First-principles data

Calculations on Y2Zr2O7 (Fd-3m) (-2.4% biaxial strain in the (001) plane) with r²SCAN yield an energy difference ΔE with respect to the unstrained lattice of 17.36 meV atom⁻¹ and an average in-plane stress (tensile positive) of -9.113 GPa.
Calculations on orthorhombic KCaBr2I (Pmma) with HSE06@PBE yield a computed energy gap of 4.21 eV.
Calculations on trigonal Se (P3_121) (-2.4% biaxial strain in the (0001) plane) with PBE+D3(BJ) yield an a-axis lattice constant of 3.945 Å, a cell length c of 5.206 Å, a density of 5.607 g/cm3, a mean nearest-neighbour (NN) spacing of 2.458 Å, a shortest Se–X distance (X in the first shell) of 2.458 Å and a longest Se–X distance (X = first-shell neighbor) of 2.458 Å. Experiment gives unstrained Se (hexagonal, P3121) a = 4.366, c = 4.959 Å (298 K). Experiment gives unstrained Se (α, blue, hexagonal, P3121) a density of 4.79 g/cm³ (293 K).
With PET-OMat-S (machine-learned potential), we obtain for rhombohedral Ga2TeS (R-3m) a formation enthalpy of -0.23 eV/atom.
With SevenNet-l3i5 (machine-learned potential), we obtain for tetragonal PtNi3Ge2Si2 (P4mm) a lowest optical-branch frequency at the BZ center (negative for an imaginary mode) of 53.60 cm⁻¹.
Calculations on trigonal InGaB2N4 (P3m1) with r²SCAN yield a computed E_g (direct) of 1.321 eV.
With r²SCAN+D3(BJ)-ATM, we obtain for rhombohedral Sn3Ge3As8 (R-3m) (at 0.5 GPa) an atomic volume of 24.0 Å3/atom.
With HSE06@PBE, we obtain for tetragonal K2PdCl4 (P4/mmm) a computed energy gap of 3.12 eV. Experimentally, it has an optical gap of 1.83 eV (single crystal, 8 K, optical absorption).
With GGA-PBE, we obtain for cubic Li3SrAlTe4 (P-43m) (+2% biaxial strain in the (001) plane) an atomic volume of 32.5 Å3/atom.
Calculations on cubic Mg4VN4 (P-43m) (-1.2% biaxial strain in the (110) plane) with LAK yield a net spin moment of 0.11 μ_B/atom.
Calculations on trigonal MgZn3S2Se2 (P3m1) with GGA-PBE yield a computed E_g (direct) of 1.594 eV.
Calculations on PdPb4 (Ccce) with GGA-PBEsol yield an atomic volume of 26.9 Å3/atom.
Calculations on cubic Na3SbS4 with HSE yield a computed energy gap of 3.13 eV.
With HSE, we obtain for alpha-rhombohedral B (-2.4% biaxial strain in the (10-10) plane) a computed energy gap of 1.91 eV. When unstrained B (phase not stated) is measured, the band gap is 1.5 eV (approximate).
Calculations on hcp Ni (+1.5% biaxial strain in the (0001) plane) with revPBE yield a mean density of states in a window of roughly ±0.2 eV centred on E_F of 2.152 states/eV per atom, a DOS spin polarization near E_F of -84.07 %, a maximum local spin moment of 0.663 μ_B, an energy difference ΔE with respect to the unstrained lattice of 4.016 meV atom⁻¹ and an average in-plane stress (tensile positive) of 4.475 GPa. As measured, unstrained Ni (Fm-3m) has an ordered moment of 0.6 μB (for Ni, reduced to saturation at 0 K).
Calculations on tetragonal Zr4TaC5 (I4/mmm) with GGA-PBEsol yield a mean density of states in a window of roughly ±0.2 eV centred on E_F of 0.204 states/eV per atom.
With r²SCAN, we obtain for orthorhombic Ba3HfTi2O9 (Pmm2) (-2.4% biaxial strain in the (100) plane) (remark: doubtful) a direction-averaged hole mass m_h (harmonic mean) of 1.279 m0.
Calculations on trigonal CdS (P3m1) with PET-OMat-S (machine-learned potential) yield an atomic volume of 26.1 Å3/atom. Experimentally, CdS (F-43m) has a volume of 24.81 Å³/atom (diffraction).
With r²SCAN+SOC, we obtain for rhombohedral Al4P2AsSb (R3m) a Hill shear modulus of 43.78 GPa, a polycrystalline Young's modulus (Hill) of 110.0 GPa, a second-order elastic constant C11 of 140.5 GPa, a second-order elastic constant C12 of 44.93 GPa and a second-order elastic constant C13 of 37.53 GPa.
Calculations on rhombohedral KLuF4 (R-3m) with PET-MAD-S 1.6 (machine-learned potential) yield a lowest optical-branch frequency at the BZ center (negative for an imaginary mode) of 84.66 cm⁻¹.
Calculations on TaSi4C5 (R3m) with PET-OMat-S (machine-learned potential) (remark: without LO-TO splitting) yield a maximum zone-center phonon frequency (no LO-TO splitting) of 844 cm⁻¹.
With r²SCAN, we obtain for SiSn (F-43m) a bulk modulus K of 63 GPa.
Calculations on orthorhombic Ag3Cu3Sn2 (Pmm2) with PET-OMAD-S (machine-learned potential) yield a bulk modulus K of 102 GPa.
With PBE+D3(BJ), we obtain for WSTe (R3m) (+0.75% shear strain between [0001] and [1-100]) (remark: without LO-TO splitting) a maximum zone-center phonon frequency (no LO-TO splitting) of 396 cm⁻¹.
Calculations on AlB3N4 (Imm2) with HSE06@PBE yield a computed energy gap of 4.59 eV.
With PBE+D3(BJ), we obtain for InGaPAs (P3m1) a computed energy gap of 0.53 eV.
Calculations on ThCr2Si2-type BaRu2As2 (-0.75% biaxial strain in the (001) plane) with GGA-PBE yield an out-of-plane strain normal to (001) of 0.976 %.
With GGA-PBEsol, we obtain for ZrMoN2 (P-3m1) a formation enthalpy of -1.05 eV/atom.
With HSE, we obtain for rock-salt GaN (Fm-3m) a computed E_g (direct) of 3.660 eV. Measurements on GaN (wurtzite, P63mc) find a band gap of 3.44 eV (300 K).
With GGA-PBEsol, we obtain for cubic Fe3O4 (F-43m) an a-axis lattice constant of 8.321 Å, a density of 5.338 g/cm3 and a mean nearest-neighbour (NN) spacing of 1.924 Å. Measurements on it find a = 8.394 Å (diffraction). Measurements on Fe3O4 (magnetite, Fd-3m) find a density of 5100 kg/m³ (293 K).
With PBE0, we obtain for zinc-blende CdO a computed energy gap of 1.48 eV. Measurements on CdO (Fm-3m) find an optical gap of 2.3 eV (direct).
With GGA-PBE, we obtain for cubic BaZrO3 (Pm-3m) (-0.5% uniaxial strain along [111]) an a-axis lattice constant of 4.233 Å, a density of 6.056 g/cm3, a mean nearest-neighbour (NN) spacing of 2.290 Å, a shortest Ba–X distance (X in the first shell) of 2.987 Å, a longest Ba–X distance (X = first-shell neighbor) of 2.999 Å and an average Poisson strain of 0.131 %. Experiment gives unstrained BaZrO3 (cubic perovskite, Pm-3m) a = 4.192 Å. Experiment gives unstrained BaZrO3 (cubic, Pm-3m) a density of 6.26 g/cm³ (theoretical density).